Calculated properties

With SevenNet-l3i5 (machine-learned potential), we obtain for Mg2YSbO6 [R-3] a bulk modulus of 134 GPa.
Calculations on cubic Ir$_{2}$CuAl [Fm$\bar{3}$m] with HSE06 yield a volume of 13.1 Å³/atom.
Calculations on monoclinic NaY$_{2}$AgSe$_{4}$ [P2/m] (-2% uniaxial strain along [010]) with PBEsol yield a volume of 23.7 Å³/atom.
With r²SCAN+SOC, we obtain for CuAgIn2Se4 [I-4] a volume of 26.2 Å³/atom.
With r2SCAN, we obtain for WPt2 [Immm] (+2% biaxial strain in the (001) plane) (remark: without LO-TO splitting) a highest zone-center phonon frequency of 190 cm-1.
With LDA, we obtain for tetragonal SrNi$_{2}$Si$_{2}$ [I4/mmm] a density of states within about 0.2 eV of the Fermi level of 0.595 states/eV per atom.
Calculations on tetragonal Au$_{3}$AgZn$_{2}$ [P4/mmm] with PBEsol+SOC yield a density of states within about 0.2 eV of the Fermi level of 0.274 states/eV per atom.
With BEEF-vdW, we obtain for Ta4NbMo7 [I4/mmm] a density of states within about 0.4 eV of the Fermi level of 0.660 states/eV per atom.
With HSE06, we obtain for monoclinic MgGa$_{2}$Se$_{2}$Te$_{2}$ [C2] a theoretical band gap of 2.37 eV.
Calculations on cubic Mg$_{2}$Ta$_{2}$O$_{7}$ [Fd$\bar{3}$m] with LDA yield a mean electronic relative permittivity of 5.105, a long-wavelength refractive index (mean over directions) of 2.259 and a birefringence (extraordinary less ordinary index) of 0.000.
Calculations on 2H β-GaSe with rVV10 yield a volume of 25.5 Å³/atom. Measurements on GaSe (P63/mmc) find a volume of 24.13 Å³/atom (diffraction).
With PET-OMat-S (machine-learned potential), we obtain for Ru2AlSi [Fm-3m] (-0.5% uniaxial strain along [110]) (remark: without LO-TO splitting) a highest zone-center phonon frequency of 345 cm-1.